Calculated properties

Compound & Symmetry & Theory & Calculated band gap with SOC [eV] & lab value \\
\hline
ThAu$_2$Hg & No. 225 & r²SCAN & 0.00 & - \\
LiPaU$_2$S$_4$ & No. 10 & r²SCAN & 0.00 & - \\
Ti$_5$Re$_4$Ga & No. 123 & r²SCAN & 0.00 & - \\
Ba$_2$CaPt$_9$ & No. 166 & r²SCAN & 0.00 & - \\
VWMoMn & No. 216 & r²SCAN & 0.00 & - \\
ThSiTe & No. 139 & HSE & 0.00 & - \\
TiV$_8$W$_3$ & No. 156 & r²SCAN & 0.00 & - \\
Sr2CeBiO6 & P21/c & HSE & 0.00 & - \\
Rb$_4$TlZn$_3$F$_{12}$ & No. 229 & HSE & 1.41 & - \\
LaPd$_2$Bi & No. 59 & HSE & 0.00 & - \\
Au2P2Se6 & C2/m & HSE & 0.00 & - \\
MoBi2S & C2/m & r²SCAN+rVV10 & 0.00 & - \\
CrPd12Bi3 & P4/mmm & r²SCAN & 0.00 & - \\
Sc3Pt12Al & P4/mmm & r²SCAN & 0.00 & - \\
Ti$_2$WIn & No. 123 & r²SCAN & 0.00 & - \\
Sr$_4$Au$_2$O & No. 139 & r²SCAN & 0.00 & - \\
Ta$_6$WAl & No. 200 & r²SCAN & 0.00 & - \\
Ba$_2$AuIn & No. 123 & r²SCAN & 0.00 & - \\
WRh$_9$Ga$_2$ & No. 123 & r²SCAN & 0.00 & - \\
Sr$_2$Ir$_4$ZnSn$_3$ & No. 115 & r²SCAN & 0.00 & - \\
BaAuAl$_2$ & No. 160 & r²SCAN & 0.00 & - \\
Cu$_2$PtS$_4$ & No. 74 & r²SCAN & 0.00 & - \\
Na$_4$CaU$_3$N$_8$ & No. 166 & HSE & 2.16 & - \\
Pa$_2$CI$_2$ & No. 164 & r²SCAN+rVV10 & 0.00 & - \\
CoIr4 & I4/m & r²SCAN & 0.00 & - \\
MgRh$_4$Zn$_2$Sn & No. 123 & r²SCAN & 0.00 & - \\
Zr3CBi & Cmmm & r²SCAN & 0.00 & - \\
Ta$_3$W$_2$Mo$_4$ & No. 164 & r²SCAN & 0.00 & - \\
Y$_6$SiTe$_5$ & No. 12 & HSE & 0.00 & - \\
La$_7$ScAl$_8$O$_{24}$ & No. 221 & HSE & 4.12 & - \\
Cs$_2$AgInAt$_6$ & No. 225 & r²SCAN+rVV10 & 0.00 & - \\
wurtzite HgTe & - & HSE & 0.00 & HgTe (F-43m): band gap = 0 eV (a semimetal, at an unstated temperature) \\